[PET-MAD-S 1.6 (machine-learned potential)] InAlAsSb (P3m1): volume = 28.9 Å³ per atom
[DFT-PBEsol] Au3Ag3In2 (Pmm2, no. 25): density of states within about 0.2 eV of the Fermi level = 0.261 states/eV per atom
[DFT-PBE] strontium tungstate (SrWO4) (I4_1/a, no. 88), at a pressure of 6 GPa: calculated smallest direct gap = 4.432 eV
[PET-OMat-S (machine-learned potential)] stannic oxide (SnO2) (P3_221, no. 154): elastic constant C44 = 10.30 GPa, Poisson's ratio (Hill average) = 0.275, longitudinal speed of sound in a polycrystal = 2.276 km/s, transverse speed of sound in a polycrystal = 1.268 km/s, elastic Debye temperature = 160.3 K; vs experiment: SnO2 (P42/mnm): Poisson's ratio = 0.291 (polycrystal, 293 K), transverse speed of sound = 3.75 km/s (polycrystal, ultrasonic); SnO2 (rutile, P42/mnm): longitudinal speed of sound = 7.02 km/s, Debye temperature = 563 K
[DFT-PBE] niobia (Nb2O5) (Cmmm, no. 65), under uniaxial strain of -1.2% in the [100] direction: lattice constant a = 3.805 Å, lattice constant b = 13.28 Å, lattice constant c = 3.883 Å, density = 4.500 g/cm³, mean distance to the nearest neighbour = 1.939 Å, shortest distance from Nb to its first shell of neighbours = 1.910 Å; vs experiment: unstrained Nb2O5 (phase not stated): density = 4.47 g/cm³ (given as specific gravity)
[DFT (LDA)] pyrite-type palladium diselenide, -1.5% isotropic strain within the (110) plane: volume = 18.6 Å³ per atom; vs experiment: unstrained PdSe2 (Pbca): volume = 21.20 Å³/atom (diffraction)
[DFT (r2SCAN)] Tl2Sn2H5Br (P4/mmm, no. 123), at a pressure of 1 GPa: volume = 19.7 Å³ per atom
[DFT-PBE] ordered Hf0.5Zr0.5N (P4/mmm, no. 123), in the HfTiN2 lattice: bulk modulus = 391 GPa
[DFT-PBE] Pr2Ni17B3 (R-3m, no. 166): formation energy = -0.13 eV per atom
[DFT (r2SCAN)] magnesium zirconate (MgZrO3) (Cm, no. 8), -2.4% isotropic strain within the (001) plane: lattice constant a = 14.71 Å, lattice constant b = 3.133 Å, lattice constant c = 7.841 Å, density = 4.628 g/cm³, mean distance to the nearest neighbour = 2.010 Å, shortest distance from Zr to its first shell of neighbours = 1.980 Å
[DFT (LDA)] MnFeNi6 (P4/mmm), -0.8% biaxial strain in the (001) plane: magnetic moment = 1.08 μB per atom
[PET-MAD-S 1.6+D3(BJ) (machine-learned potential)] YSc2Al2N5 (R3m, no. 160), -2% isotropic strain within the (0001) plane: energy relative to the unstrained cell = 14.34 meV/atom, mean in-plane stress, positive in tension = -11.41 GPa
[DFT (LDA)] C54 titanium disilicide, under uniaxial strain of +1% in the [001] direction: density of states within about 0.2 eV of the Fermi level = 0.370 states/eV per atom
[CHGNet 0.3.0 (machine-learned potential)] Co4B3 (C2/c, no. 15), at a pressure of 7.5 GPa: volume = 8.1 Å³ per atom
[DFT-PBEsol] copper metavanadate (CuV2O6) (P-1, no. 2), +0.75% isotropic strain within the (010) plane: volume = 12.6 Å³ per atom
[DFT (r2SCAN)] cubic sodium molybdate, under uniaxial strain of -0.5% in the [001] direction: energy relative to the unstrained cell = 0.105 meV/atom, uniaxial stress, positive in tension = -0.500 GPa
[DFT-PBE] HgMnTe2 (P-4m2, no. 115): magnetic moment = 0.00 μB per atom
[PBE+D3(BJ)] MoReS3Se (P3m1, no. 156), +1.5% isotropic strain within the (0001) plane: density of states within about 0.2 eV of the Fermi level = 0.480 states/eV per atom, energy relative to the unstrained cell = 4.180 meV/atom, mean in-plane stress, positive in tension = 2.598 GPa
[HSEsol] ordered Sn0.75Si0.25O2 (Pmm2, no. 25): calculated band gap = 3.00 eV
[SevenNet-l3i5 (machine-learned potential)] In2GaPAs2 (P3m1, no. 156), under uniaxial strain of +3% in the [0001] direction: lowest optical phonon at the zone centre (negative if imaginary) = 53.11 cm⁻¹
[RPBE+D3] CsGeClI2 (Pmmm): hole mass (harmonic mean over directions) = 0.336 m_e
[DFT (r2SCAN)] Fe2ZrSi2 (I4/mmm, no. 139), +1.2% isotropic strain within the (001) plane: density of states within about 0.2 eV of the Fermi level = 0.579 states/eV per atom
[AM05] Sr4IBr7 (Cm), on the lattice of Ca4IBr7: calculated smallest direct gap = 4.357 eV
[DFT-PBEsol] ZrGeSi2O8 (C2/m), +2.4% biaxial strain in the (001) plane: calculated band gap = 2.86 eV